First-principles data

We ran r²SCAN on Ni$_4$Pt$_3$ (R3, no. 146) and found that its average volume per atom is 12.9 A^3/atom.
When LiBaP (P6$_3$/mmc, no. 194) is calculated with HSE, the average volume per atom is 25.4 A^3/atom.
We ran r²SCAN on Fe$_8$Co$_2$Ge (C2/m, no. 12) and found that its average volume per atom is 11.8 A^3/atom.
We ran r²SCAN on Y$_3$Zr$_2$Sn$_2$Sb (Cmcm, no. 63) and found that its average volume per atom is 25.6 A^3/atom.
We ran r2SCAN+rVV10 on NaLi$_2$Al$_3$Sb$_2$Te$_2$Br$_2$ (P3m1, no. 156) and found that its average volume per atom is 28.6 A^3/atom.
We ran r2SCAN+rVV10 on LiBa$_4$BiTe$_3$ (Pmmn, no. 59) and found that its average volume per atom is 40.1 A^3/atom.
When La$_4$NiCd (F$\bar{4}$3m, no. 216) is calculated with r²SCAN, the average volume per atom is 29.6 A^3/atom.
When Ca$_4$TiSn$_3$O$_{12}$ (P$\bar{1}$, no. 2) is calculated with r²SCAN, the average volume per atom is 12.1 A^3/atom.
We ran r²SCAN on Li$_3$Zr$_{16}$Zn$_{29}$ (R32, no. 155) and found that its average volume per atom is 16.6 A^3/atom.
When VSi2O6 (P-1) is calculated with r2SCAN+U, the average volume per atom is 12.4 A^3/atom.
We ran r²SCAN on TlZr$_3$N$_5$ (Cmcm, no. 63) and found that its average volume per atom is 13.1 A^3/atom.
When La$_2$H$_2$TeF$_2$ (R$\bar{3}$m, no. 166) is calculated with HSE, the average volume per atom is 17.6 A^3/atom.
We ran r²SCAN on TcAlSi (I4mm, no. 107) and found that its average volume per atom is 13.3 A^3/atom.
We ran HSE on KNb$_3$O$_8$ (potassium triniobate) (P2$_1$/m, no. 11) and found that its average volume per atom is 15.1 A^3/atom. Experimentally, KNb3O8 (Cmcm) has a volume of 14.91 Å³/atom (diffraction).
When Rb$_3$Ba$_{10}$Cu$_2$Nb$_{15}$O$_{50}$ (Pm, no. 6) is calculated with r²SCAN, the average volume per atom is 15.4 A^3/atom.
When Na$_2$GeHTe$_3$O$_{12}$F (Cm, no. 8) is calculated with r²SCAN, the average volume per atom is 12.4 A^3/atom.
We ran GGA-PBEsol on CsSc$_9$Se$_{12}$ (P31m, no. 157) and found that its average volume per atom is 25.8 A^3/atom.
We ran r²SCAN on Sc11Hg4B20 (P-6m2) and found that its average volume per atom is 11.8 A^3/atom.
We ran vdW-DF-cx on Ba$_2$CuP$_2$ (C2/m, no. 12) and found that its average volume per atom is 26.8 A^3/atom.
We ran r²SCAN on CuCd$_{26}$Se$_{26}$Br (F$\bar{4}$3m, no. 216) and found that its average volume per atom is 28.6 A^3/atom.
When W$_2$RuN (P6$_3$/mmc, no. 194) is calculated with r²SCAN, the average volume per atom is 12.5 A^3/atom.
When Zn$_7$Be$_{24}$GeTe$_{32}$ (P$\bar{4}$3m, no. 215) is calculated with HSEsol, the average volume per atom is 23.6 A^3/atom.
When Zn$_4$Fe$_2$Al$_3$Ta$_3$N$_{12}$ (Pc, no. 7) is calculated with r²SCAN, the average volume per atom is 11.9 A^3/atom.
When GeSi$_4$As (I4$_1$/a, no. 88) is calculated with r2SCAN+D4, the average volume per atom is 20.9 A^3/atom.